{"formula": "cubic SnTi₃", "sg": "Pm3̄m, No. 221", "case": "lithium substitutional on tin, sublattice concentration 1/8", "xc": "r2SCAN", "DOS near EF (about ±0.4 eV) [states/eV per atom]": 1.306}
{"formula": "cubic ZnNiAs", "sg": "F4̄3m, No. 216", "case": "neutral arsenic-on-nickel antisite defect, supercell size: 24 atoms, reference: pure elements", "xc": "PBEsol", "E_form [eV]": 1.8}
{"formula": "hexagonal SnZr₄PN₂", "sg": "P6̄m2, No. 187", "xc": "r2SCAN", "DOS near EF (about ±0.4 eV) [states/eV per atom]": 0.374}
{"formula": "(100) barite-type potassium fluoroborate surface", "case": "film thickness 8.6 Å", "xc": "vdW-DF3-opt2", "remark": "doubtful: it includes the strain energy of another functional's geometry", "γ_surf [J/m2]": 0.3}
{"formula": "rhombohedral CdSnO₃ (cadmium metastannate)", "sg": "R3c, No. 161", "case": "(112̄0) slab, film thickness 5.5 Å", "xc": "r2SCAN", "calculated direct band gap [eV]": 1.454, "measured": "bulk CdSnO3 (Pnma): band gap 3.0 eV (powder)"}
{"formula": "rhombohedral ScHI₂", "sg": "R3m, No. 160", "xc": "HSE06+D3(BJ)", "remark": "doubtful", "effective mass of electrons [mₑ]": 0.84}
{"formula": "VRu2Ga", "sg": "Fm-3m", "case": "(110) surface, 8.4 Å film", "xc": "v2-sregTM", "electron work function [eV]": 4.7}
{"formula": "monoclinic Ga₃In₃PAs₅", "sg": "Cm, No. 8", "case": "aluminum substitutional on gallium (site 2 of 3), sublattice concentration 1/9", "xc": "r2SCAN", "ΔE_sub [eV]": -0.4}
{"formula": "(100) tetragonal ZnHg₂Cd₂Se₅ surface", "sg": "I4̄m2, No. 119", "case": "film thickness 4.2 Å", "xc": "HISS", "ionization potential (IP) [eV]": 6.2}
{"formula": "Ba2Zn4InGe3", "sg": "P-4m2", "case": "neutral Zn vacancy (site 1 of 3), 30-atom cell, from the pure elements", "xc": "r2SCAN+SOC", "remark": "doubtful: it includes the strain energy of another functional's geometry", "E_form [eV]": 0.9}
{"formula": "monoclinic ZnFr₂Te₂", "sg": "C2/c, No. 15", "case": "neutral hydrogen interstitial, periodic cell with 30 atoms", "xc": "HSE06", "calculated width of the largest electronic gap close to EF [eV]": 1.300, "calculated E_LUMO − E_HOMO [eV]": 1.300, "net spin magnetic moment per cell [μB]": 1}
{"formula": "La3CoAl3Sn2", "sg": "P31m", "xc": "LDA", "remark": "doubtful: the average over energy may be far from the value at the Fermi level itself, and can even change the other way", "DOS near EF (about ±0.4 eV) [states/eV per atom]": 0.589}
{"formula": "(110) tetragonal Al₂AgTi surface", "sg": "P4mm, No. 99", "case": "film thickness 4.2 Å", "xc": "MS-B86bl", "electron work function [eV]": 4.0}
{"formula": "rhombohedral ZrSHBr", "sg": "R3m, No. 160", "xc": "rVV10", "frequency of the lowest Γ-point optical mode (negative values denote imaginary frequencies) [cm-1]": 129.6}
{"formula": "CaSc2In3", "sg": "P4/mmm", "case": "Ba substituting for Ca, 1 in 4", "xc": "HSE06", "DOS near EF (about ±0.4 eV) [states/eV per atom]": 0.517}
{"formula": "tetragonal CaCs₂Cl₂I₂", "sg": "I4/mmm, No. 139", "case": "sulfur substitutional on chlorine, sublattice concentration 1/10", "xc": "HSE06", "calculated width of the largest electronic gap close to EF [eV]": 3.393, "calculated E_LUMO − E_HOMO [eV]": 1.891, "net spin magnetic moment per cell [μB]": 1}
{"formula": "rhombohedral Pb₂IrLiO₆", "sg": "R3, No. 146", "xc": "vdW-DF-C09", "DOS near EF (about ±0.4 eV) [states/eV per atom]": 0.372}
{"formula": "(112̄0) trigonal Al₂BPAs₂ surface", "sg": "P3m1, No. 156", "case": "film thickness 9.4 Å", "xc": "r2SCAN", "ionization potential (IP) [eV]": 5.1}
{"formula": "YZrHCl", "sg": "R3m", "case": "(11-20) surface, 3.5 Å film", "xc": "PBEsol", "vertical distance between the film's topmost and bottommost nuclei [Å]": 2.308, "minimum distance between any two atoms [Å]": 1.972}
{"formula": "nickel aluminum oxide spinel", "xc": "r2SCAN", "remark": "doubtful: the run may have ended in a false, metastable or unconverged electronic or spin state", "spin polarization near the Fermi level [%]": -100}
{"formula": "orthorhombic Cs₃H₂F", "sg": "Immm, No. 71", "xc": "PET-MAD-S 1.6+D3(BJ) (machine-learned potential)", "remark": "without LO-TO splitting", "top zone-centre optical mode [cm-1]": 620}
{"formula": "TiCo", "sg": "Pnma", "xc": "SevenNet-l3i5 (machine-learned potential)", "average volume per atom [Å^3/atom]": 13}
{"formula": "VCoGe", "sg": "F-43m", "case": "neutral V-on-Co antisite, 24-atom cell, from the pure elements", "xc": "OFR2", "remark": "doubtful: it includes the strain energy of another functional's geometry", "E_form [eV]": 3.6}
{"formula": "(100) tetragonal NbVO₄ surface", "sg": "P4̄2₁m, No. 113", "case": "film thickness 7.0 Å", "xc": "PBEsol", "γ_surf [J/m2]": 1.1}
{"formula": "monoclinic Zn₂CaRb₂Se₃S", "sg": "Cm, No. 8", "xc": "PBEsol", "heat of formation [eV per atom]": -1.2}
{"formula": "Y5PdAl4", "sg": "P4/mmm", "case": "neutral Y-on-Al antisite (8-fold site), 40-atom cell", "xc": "r2SCAN", "mean radial displacement of the defect's first coordination shell (positive outward) [Å]": 0.128, "largest atomic shift in the host crystal [Å]": 0.230}
{"formula": "trigonal Ga₅InN₅Sb", "sg": "P3m1, No. 156", "case": "neutral gallium vacancy (site 5 of 5), periodic cell with 36 atoms", "xc": "r2SCAN", "mean radial displacement of the defect's first coordination shell (positive outward) [Å]": 0.123, "largest atomic shift in the host crystal [Å]": 1.709}
{"formula": "laurionite-type BaHOCl", "case": "neutral oxygen vacancy, periodic cell with 32 atoms", "xc": "r2SCAN", "calculated width of the largest electronic gap close to EF [eV]": 4.754, "calculated E_LUMO − E_HOMO [eV]": 4.754}
{"formula": "tetragonal VTaSi₂P₂", "sg": "P4mm, No. 99", "xc": "r2SCAN", "average volume per atom [Å^3/atom]": 14}
{"formula": "Y3MnAlPS6", "sg": "P1", "case": "middle pair", "xc": "PBEsol", "remark": "not the ground state", "net spin magnetic moment per cell [μB]": 4, "maximum site-projected spin moment [μB]": 1.900}
{"formula": "(110) cubic AlNiCoTa surface", "sg": "F4̄3m, No. 216", "case": "film thickness 6.3 Å", "xc": "HSE06", "remark": "doubtful: it includes the strain energy of another functional's geometry", "γ_surf [J/m2]": 2.1}
{"formula": "TiAl2", "sg": "Pmmn", "case": "(010) surface, 7.5 Å film", "xc": "LDA", "DOS near EF (about ±0.2 eV) [states/eV per atom]": 0.808}